| formula | symmetry | system | functional | remark | result | measured |
|---|---|---|---|---|---|---|
| Y₂Zn₂In | P4/mbm, No. 127 | - | PET-OMat-S (machine-learned potential) | - | lowest optical phonon at the zone centre (negative if imaginary) 58.92 cm⁻¹ | - |
| CrRhPtPd | P4mm, No. 99 | +3% biaxial strain in the (100) plane | r2SCAN meta-GGA | - | net moment 0.00 μB per atom | - |
| Co₂AuCuSn₄ | P3̄m1, No. 164 | - | DFT (PBEsol) | - | density of states within about 0.2 eV of the Fermi level 0.604 states/eV per atom; shear modulus (Hill average) 47.98 GPa; Young's modulus (Hill average) 126.7 GPa; elastic constant C11 165.5 GPa; elastic constant C12 98.43 GPa; elastic constant C13 81.58 GPa | - |
| LaAu₂Si₂ | P4/nmm, No. 129 | - | BEEF-vdW | - | volume 20.3 Å³ per atom | LaAu2Si2 (I4/mmm): volume = 19.15 Å³/atom (diffraction) |
| Ga₅AlN₃As₃ | P3m1, No. 156 | - | SevenNet-0 (machine-learned potential) | without LO-TO splitting | top optical phonon 458 cm⁻¹ | - |
| HfNiGe | P2₁/m, No. 11 | - | DFT (PBEsol) | - | energy of formation -0.81 eV per atom | - |
| Ti3Co5 | Cmmm | +1% uniaxial strain along [001] | DFT (PBEsol) | - | density of states within about 0.2 eV of the Fermi level 0.660 states/eV per atom; spin polarisation near the Fermi level -17.42 %; largest spin moment on one atom 0.457 μB; energy relative to the unstrained cell 0.563 meV/atom; uniaxial stress, positive in tension 2.019 GPa | - |
| MgHgBeS₃ | P3m1, No. 156 | - | DFT (PBEsol) | doubtful | static permittivity 11.7 | - |
| NiPtIr₁₂ | P1̄, No. 2 | - | DFT (PBEsol) | - | lowest optical phonon at the zone centre (negative if imaginary) 95.80 cm⁻¹ | - |
| AuCuGaAl | F-43m | - | HSE06 hybrid DFT | without LO-TO splitting | top optical phonon 196 cm⁻¹ | - |
| GeHBr3 | P63 | - | GLLB-SC | - | mean electron mass 0.99 electron masses | - |
| C14H14Cl2N2O4Pt | C2/c | at 3 GPa | rVV10 | - | mean electron mass 3.35 electron masses | - |
| ordered Hf₀.₅Ti₀.₅O₂ | Pm, No. 6 | - | GW (G₀W₀@PBE) | - | calculated smallest direct gap 4.057 eV | - |
| spinel Si₃N₄ | - | - | r2SCAN meta-GGA | - | onset of strong absorption (10 per μm) 6.498 eV; reflectance at 589 nm 14.41 %; refractive index at 589 nm 2.224; extinction coefficient at 589 nm 0.000; refractive index at 193 nm 2.786; extinction coefficient at 193 nm 0.122 | Si3N4 (amorphous): refractive index = 2 (at 1060 nm, 298 K) |
| L12 TiPd₃ | - | -2.4% uniaxial strain along [111] | DFT-LDA | - | volume 13.9 Å³ per atom | unstrained TiPd3 (Pm-3m): volume = 13.94 Å³/atom (diffraction) |
| C₁₄H₂₆PdO₆ | P1̄, No. 2 | - | rVV10 | - | calculated smallest direct gap 2.330 eV | - |
| C10H8I2N2Pt | C2/c | at 0.5 GPa | r2SCAN+D3(BJ)-ATM | - | hole mass (harmonic mean over directions) 2.766 m_e | - |
| Heusler Ni₂CuSn | - | -0.75% uniaxial strain along [001] | DFT (PBEsol) | - | density of states within about 0.2 eV of the Fermi level 0.536 states/eV per atom; mean Fermi velocity 6.235 10⁵ m/s; energy relative to the unstrained cell 0.040 meV/atom; uniaxial stress, positive in tension -0.084 GPa | - |
| C₃₄H₁₆ | P2₁/c, No. 14 | -0.75% biaxial strain in the (001) plane | r2SCAN+D3(BJ) | - | mean electron mass 1.24 electron masses | - |
| C₁₈H₁₀Cl₂Bi₂ | P2₁/c, No. 14 | - | DD-r2SCANH | - | calculated band gap 4.45 eV | - |
| AuSnSb | F4̄3m, No. 216 | - | PET-OMAD-S (machine-learned potential) | - | elastic constant C11 97.43 GPa; elastic constant C12 71.36 GPa; elastic constant C44 0.05 GPa | - |
| RbCuMnTe2 | I-4m2 | +2.4% uniaxial strain along [001] | r2SCAN meta-GGA | - | net moment 1.00 μB per atom | - |
| Mg6SSeTe4 | P3m1 | +1.12% shear strain between [0001] and [11-20] | r2SCAN meta-GGA | - | hole mass (harmonic mean over directions) 0.611 m_e; energy relative to the unstrained cell 0.148 meV/atom; shear stress 0.141 GPa | - |
| Hf₃RhNi₂Al₃ | P6̄2m, No. 189 | - | r2SCAN+rVV10 | - | energy of formation -0.72 eV per atom | - |
| BaSrZn2 | R3m | - | MACE-MPA-0 (machine-learned potential) | - | shear modulus (Hill average) 8.57 GPa; Young's modulus (Hill average) 21.66 GPa; elastic constant C11 32.41 GPa; elastic constant C12 10.09 GPa; elastic constant C13 9.77 GPa; elastic constant C33 18.66 GPa | - |
| Rb₂H₄AsPO₈ | C2, No. 5 | - | DFT (PBEsol) | - | energy of formation -1.70 eV per atom | - |
| V₅S₄ | I4/m, No. 87 | - | vdW-DF2 | - | calculated band gap 0.00 eV | - |
| PtTi₇ | Fm3̄m, No. 225 | - | PET-OMAD-S (machine-learned potential) | without LO-TO splitting | top optical phonon 232 cm⁻¹ | - |
| CdGePSb | C2, No. 5 | - | r2SCAN meta-GGA | - | volume 26.7 Å³ per atom | - |
| C₁₀H₆S₂ | P1̄, No. 2 | at 3 GPa | r2SCAN+D3(BJ) | - | lattice constant a 5.510 Å; lattice constant b 6.998 Å; lattice constant c 9.207 Å; density 1.828 g/cm³; mean distance to the nearest neighbour 1.218 Å; shortest distance from H to its first shell of neighbours 1.074 Å | - |
| Ag2InSeS2 | Cc | +1% biaxial strain in the (001) plane | r2SCAN meta-GGA | - | energy relative to the unstrained cell 1.075 meV/atom; mean in-plane stress, positive in tension 0.784 GPa | - |
| M-fergusonite LuNbO₄ | - | +3% biaxial strain in the (001) plane | DFT (PBEsol) | - | longest distance from Lu to its first shell of neighbours 2.379 Å; strain normal to the (001) plane -3.328 % | - |